Compound; Space group; System; Theory; Remark; Result; experimental value
tetragonal Mo3B; P422; -; r²SCAN; -; formation energy 0.0 eV/atom; -
monoclinic HfTaTe4; P2/m; -; r²SCAN+rVV10; -; net magnetic moment 0.0 μB/atom; -
monoclinic KNiFeCl6; P21/m; -; r²SCAN+U+rVV10; -; volume 23 Å³/atom; -
tetragonal YAu6Cd; P4/mmm; -; PBE; -; net magnetic moment 0.0 μB/atom; -
BaAl(BO3)F2; P-62c; -; HSE06; -; calculated least direct gap 8.40 eV; optical gap 7.52 eV (UV absorption edge)
RuSi2P4; Cm; -; r²SCAN; -; formation energy -0.4 eV/atom; -
triclinic Ca4Mn4ScO11; P1; -; r²SCAN+U; -; "largest atomic moment 4.14 μB; lead of parallel spins over the best other order -13 meV per magnetic atom"; -
rhombohedral NaF; R3m; -; HSE06; -; "calculated least direct gap 8.34 eV; density 2.79 g/cm³; energy above competing phases 13 meV/atom"; "NaF (Fm-3m): band gap 11.5 eV (approximate value); NaF (halite type, Fm-3m): density 2.799 g/cm³ (X-ray density)"
AgRhSe2; R-3m; -; HSE06; -; calculated least direct gap 1.25 eV; -
cubic LiBaH3; Pm-3m; -; G0W0 with the Bethe-Salpeter equation (from r²SCAN); estimated for the indirect exciton, with the direct one at 4.45 eV; calculated optical gap by G0W0 and the Bethe-Salpeter equation 4.07 eV; -
cubic VNiGa; F-43m; -; r²SCAN; -; calculated band gap 0.6 eV; -
tetragonal ScNbC2; P4/mmm; non-spin-polarized; r²SCAN; -; "density 5.77 g/cm³; cohesive energy 7.12 eV/atom; states at Fermi level 0.17 per eV per atom"; -
monoclinic Cs4CrS5; Cc; -; PBE; -; formation energy -1.0 eV/atom; -
BaAgH3; Pm-3m; -; HSE06; -; formation energy -0.3 eV/atom; -
rhombohedral LiNi2SbO6; R3; -; r²SCAN+U; -; volume 10 Å³/atom; -
monoclinic Sc2Pt3Zn; P21/m; -; r²SCAN; -; "density 11.77 g/cm³; energy above competing phases 95 meV/atom; cohesive energy 5.47 eV/atom; states at Fermi level 0.46 per eV per atom"; -